Simulation summary

RhCo4 [I4/m, no. 87]; DFT (LDA); atomic volume 10.8 Å^3/atom
FeNaCs2ClF5 [I4mm, no. 107]; DFT-r2SCAN; calculated band gap 2.45 eV
HfZr2PtAu2Al3 [Amm2], -1.5% biaxial strain in the (001) plane; DFT-r2SCAN; DOS near E_F (about ±0.2 eV) 0.333 states/eV per atom; energy relative to the unstrained structure 6.925 meV atom⁻¹; mean in-plane stress (negative in compression) -4.143 GPa
BaZn2Si2O7 [Cmcm], +3% shear strain between [100] and [001]; DFT-r2SCAN; hole effective mass (harmonic mean over directions) 2.610 m_e; median photon energy hν for optical transitions 11.96 eV; energy relative to the unstrained structure 2.098 meV atom⁻¹; stress in shear 1.612 GPa
Bi8CoZnRh2 [I4/mmm, no. 139]; PBEsol+DMFT; calculated band gap 0.00 eV
PdPtSi2 [R3m, no. 160]; RPA@r2SCAN (remark: doubtful: it includes the strain energy of another functional's geometry); total energy with respect to the Fm-3m structure -47.62 meV atom⁻¹
α-boron trioxide, initial structure: P3121; DFT-r2SCAN; a 4.346 Å; lattice constant c 8.355 Å; D_calc 2.537 g/cm³; mean NN distance 1.368 Å; minimum pair distance r_min around B sites 1.366 Å; vs experiment: a = 4.336, c = 8.34 Å, density = 2.56 g/cm³ (B2O3-I (hexagonal))
hexagonal FeMnGe; DFT (LDA); DOS near E_F (about ±0.2 eV) 1.178 states/eV per atom; near-E_F spin polarization -19.13 %; largest atomic spin magnetic moment 2.420 μ_B
chalcopyrite cadmium germanium arsenide [I-42d, no. 122], at 1 GPa; DFT-HSE06; calculated direct band gap 0.572 eV; vs experiment: CdGeAs2 (I-42d) at ambient pressure: band gap = 0.56 eV (295 K, infrared transmission)
sodium chromium disulfide [P-3m1, no. 164]; DFT (LDA); formation energy from the elements -1.06 eV per atom
Pd2SmCaAs2 [P-3m1, no. 164]; PBEsol+SOC; net magnetic moment μ 0.85 Bohr magnetons per atom
SnZrPb2O6 [Pmm2, no. 25]; DFT-PBEsol; calculated band gap 2.68 eV